DFT results

Al2NP (space group R3m), (11-20) surface, 6.9 Å film / PBE+D3 / calculated electronic band gap 1.38 eV
AsIn$_{3}$Sb$_{2}$ (space group Cmc2$_{1}$, orthorhombic) / RPBE+D3 / calculated electronic band gap 0.00 eV
α-copper indium selenide / HSE06 / calculated electronic band gap 0.67 eV; vs expt.: band gap 1.04 eV (chalcopyrite, single crystal, 300 K, spectroscopic ellipsometry)
full-Heusler GeLiPd$_{2}$, (110)-oriented surface, thickness t = 4.2 Å / PBEsol / calculated electronic band gap 0.00 eV; vs expt.: bulk GeLiPd2 (Fm-3m): band gap 0 eV (a metal, no gap)
MgTe$_{3}$ (space group P$\bar{4}$2$_{1}$m, tetragonal) / HSE06 / calculated electronic band gap 0.99 eV
CdO$_{2}$Zn (space group Cm, monoclinic) / PBEsol / calculated electronic band gap 0.00 eV
Mg2SSe (space group P4/mmm), (110) surface, 13.3 Å film / r²SCAN+rVV10 / calculated electronic band gap 2.89 eV
Lu$_{2}$N$_{3}$Y (space group Immm, orthorhombic), (010)-oriented surface, thickness t = 4.8 Å / r2SCAN / calculated electronic band gap 0.92 eV
AgNaTiO3 (space group C2/c) / PBEsol / calculated electronic band gap 0.94 eV
Bi$_{2}$Se$_{3}$ (bismuth triselenide) (space group Pnma, orthorhombic), (100)-oriented surface, thickness t = 5.8 Å / HSE06 / calculated electronic band gap 1.53 eV; vs expt.: bulk Bi2Se3 (tetradymite, R-3m): band gap 0.27 eV (298 K)
Fe2CoNi (space group P4/mmm), (110) surface, 6.1 Å film / AM05 / calculated electronic band gap 0.00 eV
Si3Ge2C3 (space group Cmm2) / GFN1-xTB (tight binding) / calculated electronic band gap 0.36 eV
MoN$_{2}$W (space group Pmm2, orthorhombic), (110)-oriented surface, thickness t = 7.0 Å / PBEsol / calculated electronic band gap 0.00 eV
baddeleyite-type TiO2 (space group P21/c), (001) surface, 7.4 Å film / PBEsol (remark: doubtful: the cells may differ in a second way, such as a distortion that only some of them made, so their differences needn't come from the stated change) / calculated electronic band gap 2.88 eV; vs expt.: bulk TiO2 (phase not stated): band gap 3.05 eV (above 800 K)
SnSSe (space group P21/m), sheet, 1 layer / PBE+D3(BJ) / calculated electronic band gap 0.93 eV; vs expt.: SnSSe (alloy, P-3m1): band gap 1.59 eV (nanostructure, diffuse reflectance)
CdHgSTe (space group P3m1, trigonal) / WC / calculated electronic band gap 0.00 eV
FTeY (space group P4/nmm, tetragonal), (100)-oriented surface, thickness t = 12.2 Å / PBEsol / calculated electronic band gap 0.79 eV
KF (space group Fm-3m), (001) surface, 16.3 Å film / HSE06@PBE / calculated electronic band gap 7.11 eV; vs expt.: bulk KF (rock salt, Fm-3m): band gap 10.8 eV (mostly low-temperature values)
Ir$_{2}$O$_{8}$TiW (space group Immm, orthorhombic) / PBE / calculated electronic band gap 0.00 eV
Al$_{3}$Cu (space group Pm$\bar{3}$m, cubic), (111)-oriented surface, thickness t = 11.4 Å / PBE / calculated electronic band gap 0.00 eV
Ga2AlP3 (space group Imm2), (100) surface, 3.9 Å film / SCAN / calculated electronic band gap 2.26 eV
COZr$_{6}$ (space group P312, trigonal) / r2SCAN / calculated electronic band gap 0.00 eV
CuS$_{2}$Zn (space group P3m1, trigonal), (11$\bar{2}$0)-oriented surface, thickness t = 7.3 Å / PBE+D4 / calculated electronic band gap 0.00 eV
Pd3PtS4 (space group Fmmm) / PBE0 (remark: doubtful) / calculated electronic band gap 1.61 eV
Al$_{2}$AsP (space group R3m, rhombohedral), (11$\bar{2}$0)-oriented surface, thickness t = 3.9 Å / PBEsol / calculated electronic band gap 2.02 eV
Ge$_{2}$SeTe (space group Pmc2$_{1}$, orthorhombic), freestanding sheet, 1L nanosheet / PBE0@PBE / calculated electronic band gap 1.80 eV
AgKO$_{3}$Si (space group C2/c, monoclinic), (001)-oriented surface, thickness t = 5.0 Å / PBEsol / calculated electronic band gap 2.55 eV
In$_{2}$SeTe, freestanding sheet / WC / calculated electronic band gap 1.31 eV
MoTe$_{4}$W (space group Cm, monoclinic), freestanding sheet, 1L nanosheet / r²SCAN+rVV10 / calculated electronic band gap 1.17 eV
α-cristobalite silicon dioxide (space group P4$_{1}$2$_{1}$2, tetragonal), (100)-oriented surface, thickness t = 10.2 Å / HSE06@PBE / calculated electronic band gap 4.14 eV; vs expt.: bulk SiO2 (amorphous, fused silica): band gap 9.0 eV (298 K)
CdInO$_{4}$Sc (space group R3m, rhombohedral), (11$\bar{2}$0)-oriented surface, thickness t = 7.0 Å / r2SCAN / calculated electronic band gap 2.05 eV
Ge2BiSbTe5 (space group Cm), (010) surface, 9.1 Å film / HSEsol (remark: doubtful) / calculated electronic band gap 0.50 eV